When NaAlSe2 (C2/c) is measured, the volume is 24.88 Å³/atom (diffraction). We ran DFT-r2SCAN on NaAlSe₂ in I4̄2d and found that its mean atomic volume is 26.2 Å3/atom. We ran DFT-r2SCAN on Li₂ZnCl₄ in Fd3̄m and found that its r2SCAN-calculated ε_inf is 3.00. We ran DFT (LDA) on K3TlF4 in Pm-3m and found that its ε_∞ is 2.77, its frequency of the softest optical mode at the Brillouin-zone center is 16 cm-1, its top of the phonon spectrum at Γ with the LO–TO correction applied is 315 cm-1 and its negative-permittivity bandwidth in the 30–330 cm⁻¹ range is 177 cm-1. When K₂SrO₂ in Ibam is calculated with DFT-HSE06, the calculated energy band gap is 3.01 eV. When PtGe in P6₃/mmc is calculated with DFT-r2SCAN, the energy width of the hyperbolic regime is 0.00 eV, the CIELAB chroma is 2, the L* is 81, the CIELAB a* is 0.00, the CIE 1976 colour parameter b* is -2 and the smallest eigenvalue of the plasma frequency tensor is 6.56 eV. We ran r²SCAN+rVV10 on Na₂O₂ in P6̄2m and found that its net magnetic moment μ is 0.00 μ_B/atom. When ordered K₂Se₀.₅S₀.₅ in I4₁/amd is calculated with DFT-r2SCAN, the net magnetic moment μ is 0.00 μ_B/atom. We ran r²SCAN+rVV10 on Cr₂S₂IBr in Pmm2 and found that its density is 4.34 g cm⁻³, its formation energy ΔE_cp relative to the most competing phases is 9 meV atom⁻¹ and its atomisation energy per atom is 3.73 eV per atom. We ran r²SCAN+rVV10, averaged at 300 K on Tl₄SeCl₂ in Cc and found that its ⟨m_h*⟩ is 0.72 m_0. When PbThSe in Cmcm is calculated with DFT-r2SCAN, the net magnetic moment μ is 0.00 μ_B/atom. We ran DFT-r2SCAN on Rb₃Co₂H₉ in R3m and found that its formation energy per atom is -0.22 eV per atom. We ran r²SCAN+rVV10 on La2C2I in C2/m and found that its calculated energy band gap is 0.00 eV. When Lu2RhIr in P4/mmm is calculated with DFT-r2SCAN, the formation energy per atom is -1.03 eV per atom. When half-Heusler MgNiSb is calculated with DFT-r2SCAN, the avg. imaginary dielectric constant from band-to-band transitions (800–2500 nm) is 4.2, the average 700–1350 nm optical absorption per particle volume for a small spherical nanoparticle in water is 14.8 μm² per μm³ and the average 400–700 nm optical absorption per particle volume for a small spherical nanoparticle in water is 14.1 μm² per μm³. In the lab, ZrV2O7 (Pa-3) shows an optical gap of 2.05 eV (ceramic, 298 K, UV-vis absorption). In the lab, ZrV2O7 (cubic, Pa-3) shows a density of 3.0223 g/cm³ (ceramic, 300 K, XRD Rietveld refinement). When ZrV₂O₇ in R3̄m is calculated with DFT-HSE06, the calculated smallest direct band-gap energy E_g,dir is 4.03 eV and the density is 2.59 g cm⁻³. We ran DFT-r2SCAN on Na₁₆O₇ in Fm3̄m and found that its net magnetic moment μ is 0.00 μ_B/atom. When Pd₂TeCl₂ in C2/c is calculated with DFT-r2SCAN, the ε_∞ is 10.68. We ran r²SCAN, for the best-conducting or the mean polarisation on BaHg₂CdZn in P4/nmm and found that its lowest plasmon energy (best-conducting or mean polarization) is 8.76 eV. We ran DFT-r2SCAN on KNi₃Bi₄As in P6/mmm and found that its mean atomic volume is 25.4 Å3/atom. We ran DFT-r2SCAN on Ta₂MoH₂ in Cm and found that its net magnetic moment μ is 0.00 μ_B/atom. We ran r²SCAN, of the electrons alone, at long wavelengths on K₄Po₃ in P6₃/mmc and found that its Δn is 0.795 and its real part of the refractive index is 2.181. We ran DFT-r2SCAN on Li₂SnTeO₆ in Pnn2 and found that its electron effective mass for density of states calculations is 0.46 m_0, its electron effective mass in the lightest direction is 0.40 m_0, its m*_e along the heaviest axis is 0.59 m_0, its vertical energy gap from the conduction band edge to the next band up is 1.76 eV, its valence-band DOS effective mass is 3.79 m_0 and its hole effective mass in the lightest direction is 1.33 m_0. We ran r²SCAN+rVV10 on RbCd₂Sb₂ in P3̄m1 and found that its formation energy per atom is -0.28 eV per atom. We ran DFT-r2SCAN on PtCuAl₂ in Fm3̄m and found that its net magnetic moment μ is 0.00 μ_B/atom. When HgSnF₆ in R3̄ is calculated with DFT-HSE06, the calculated smallest direct band-gap energy E_g,dir is 4.52 eV. When CaPd2Al2 in I4/mmm is calculated with DFT-PBEsol, the mean atomic volume is 18.6 Å3/atom. When NaMgIn₂ in P4/mmm is calculated with DFT-PBEsol, the electron-phonon resistivity at 300 K is 8.3 μΩ·cm. We ran r²SCAN+rVV10 with independent particles and HSE06's gap, at long wavelengths on SbCl₄F in I4̄ and found that its independent-particle birefringence Δn in the long-wavelength limit is 0.108 and its static refractive index in the independent-particle approximation is 1.77. We ran DFT-PBEsol on BaRu₂Sb₂ in I4/mmm and found that its mean atomic volume is 23.4 Å3/atom. When CaCu₃Zn₂ in Amm2 is calculated with r²SCAN, for the best-conducting or the mean polarisation, the lowest plasmon energy (best-conducting or mean polarization) is 12.08 eV. When Pd₆PbSe₂ in I4mm is calculated with DFT-PBEsol, the intrinsic coherence length ξ_0 is 1624 nm, the twice the first moment of the Eliashberg function α²F(ω) is 57 meV², the clean-limit London penetration depth is 85 nm and the ω_log is 8.4 meV. We ran r²SCAN+rVV10 on Sn₂SeI₂ in R3̄m and found that its calculated Kane energy at the minimum direct band gap is 0.61 eV and its calculated optical absorption edge minus bandgap is 0.66 eV.